{"compound": "Ga₂In₂Mg₇", "space_group": "C2/m", "system": "(100)-oriented surface, 6.8 Å thick", "method": "rMS-RPBEl", "work function [eV]": 3.69}
{"compound": "VTiO₃", "space_group": "R32", "system": "neutral titanium-on-vanadium antisite defect, vs. pure elements, 40 atoms/cell", "method": "GGA-PBEsol", "E_form [eV]": -1.40}
{"compound": "Zn₃AuAgRh", "space_group": "I4/mmm", "method": "r²SCAN", "ΔE_f [eV/atom]": -0.28}
{"compound": "Mg2PN3", "space_group": "Cmc21", "system": "As substituting for P, 12.5% As", "measured": "undoped Mg2PN3 (Cmc21): band gap 5.0 eV (powder, diffuse reflectance)", "method": "DD-r²SCANH", "theoretical maximum bandgap in the neighbourhood of the Fermi energy [eV]": 6.036, "theoretical energy of the lowest unoccupied state relative to the highest occupied state [eV]": 6.036}
{"compound": "Al₃Cu₂Ir", "space_group": "P4/mmm", "system": "neutral aluminum-on-copper antisite defect, supercell of 24 atoms", "method": "BLYP", "mean density of states in a window of roughly ±0.4 eV centred on E_F [states/eV per atom]": 0.298}
{"compound": "BaMgTe2O7", "space_group": "Ama2", "system": "Bi substituting for Te (4-fold site), 1 in 12", "method": "AM05", "net spin magnetic moment per cell [Bohr magnetons]": 0.999, "highest spin moment of any atom [Bohr magnetons]": 0.157}
{"compound": "Au₅Pd₃Nb", "space_group": "Imm2", "method": "PET-OMAD-S (machine-learned potential)", "compression modulus [GPa]": 179}
{"compound": "LiScTi2O6", "space_group": "R3", "system": "Bi substituting for Ti (6-fold site), 1 in 8", "method": "HSE", "lattice constant a [Å]": 5.175, "unit-cell parameter c [Å]": 13.94, "average distance from the dopant site to its 6 nearest neighbors [Å]": 2.185, "ΔV_atom/V_atom [%]": 3.991}
{"compound": "ZnRuFeBa₃O₉", "space_group": "P3m1", "method": "GGA-PBEsol", "remark": "not the ground state", "volume [Å³/atom]": 12.6}
{"compound": "Sn₃SeTe₂", "space_group": "P3̄m1", "system": "(112̄0)-oriented surface, 6.5 Å thick", "method": "r²SCAN", "remark": "doubtful", "work function [eV]": 4.34}
{"compound": "Mg4IrPdIn2", "space_group": "P-6m2", "system": "(11-20) surface, 9.2 Å film", "method": "GGA-PBEsol", "work function [eV]": 4.22}
{"compound": "RhTi₇", "space_group": "Immm", "method": "PET-OMAD-S (machine-learned potential)", "ΔE_f [eV/atom]": -0.22}